DFT results

Zn2PtGe (P6_3/mmc, #194) by r²SCAN -> volume 15.9 Å^3/atom
SnCs2BrCl3I2 (Cm, #8) by r²SCAN -> volume 38.1 Å^3/atom
Cr2Mo3 (P4/mmm, #123) by GGA-PBEsol -> volume 13.7 Å^3/atom
InMn2Ti (P4/mmm, #123) by MACE-MPA-0 (machine-learned potential) -> volume 15.6 Å^3/atom
Sr4PBr5 (C2/m) by PET-MAD-S 1.6 (machine-learned potential) -> volume 35.8 Å^3/atom
SnCdAg2TeS2Se (Cm, #8), +2.4% uniaxial deformation along [010] by HSE06 -> volume 28.0 Å^3/atom
molybdenum diarsenide (C2/m, #12), ε_biax = +2% in the (010) plane by r²SCAN -> volume 17.5 Å^3/atom; vs experiment: unstrained MoAs2 (C2): volume = 16.77 Å³/atom (diffraction)
CoPtPd2 (Pmm2) by EAM (force field) -> volume 13.8 Å^3/atom
aluminum (Im-3m, #229), at a pressure of 5 GPa by SevenNet-0 (machine-learned potential) -> volume 15.6 Å^3/atom; vs experiment: Al (Fm-3m) at ambient pressure: volume = 16.60 Å³/atom (diffraction)
Ti3ZrHf4O4 (Cm, #8), ε_biax = -1.6% in the (010) plane by MACE-MPA-0 (machine-learned potential) -> volume 14.1 Å^3/atom
Ni2ZrSi2 (I4/mmm, #139) by GGA-PBEsol -> volume 13.4 Å^3/atom; vs experiment: volume = 13.61 Å³/atom (diffraction)
Ru6Ga5Sn (Cmmm) by GGA-PBEsol -> volume 13.9 Å^3/atom
wolframite-type InVO4 (P2/c), +2.4% biaxial strain in the (001) plane by PET-OMAD-S (machine-learned potential) -> volume 11.3 Å^3/atom; vs experiment: unstrained InVO4 (Cmcm): volume = 13.53 Å³/atom (diffraction)
orthorhombic lanthanum cuprate, ε_biax = +3% in the (001) plane by GGA-PBEsol -> volume 13.6 Å^3/atom; vs experiment: unstrained La2CuO4 (Cmce): volume = 13.63 Å³/atom (diffraction)
CuNb2 (P6_3/mmc, #194) by mBEEF -> volume 15.6 Å^3/atom
Pb7STe6 (C2/m, #12), ε_biax = -0.5% in the (001) plane by GGA-PBEsol -> volume 31.9 Å^3/atom
Li2AgNaRb4Te4 (I-42m, #121) by PET-OMat-S (machine-learned potential) -> volume 34.6 Å^3/atom
Sn3Mg3Se2Te4 (C2/m, #12), +3% uniaxial deformation along [001] by r²SCAN -> volume 28.6 Å^3/atom
CuLiRbAs (P2_1/m, #11), ε_biax = +2% in the (001) plane by SevenNet-l3i5 (machine-learned potential) -> volume 26.8 Å^3/atom
RbMgCuTe2 (I-4m2), +1% uniaxial strain along [110] by GGA-PBEsol -> volume 29.0 Å^3/atom
uranium digermanide (Cmmm, #65), ε_biax = +1.5% in the (100) plane by PET-OMat-S (machine-learned potential) -> volume 20.7 Å^3/atom
Ti6CuCo5 (Cmmm, #65), ε_biax = +2% in the (100) plane by EAM (force field) -> volume 14.6 Å^3/atom
C7H9N (Fdd2, #43), at a pressure of 1.5 GPa by PET-OMat-S+D3(BJ) (machine-learned potential) -> volume 8.1 Å^3/atom; vs experiment: C7H9N (Fdd2) at ambient pressure: volume = 9.48 Å³/atom (120 K, diffraction)
Bi4Sb2Se3 (P-3m1, #164) by rev-vdW-DF2 -> volume 30.2 Å^3/atom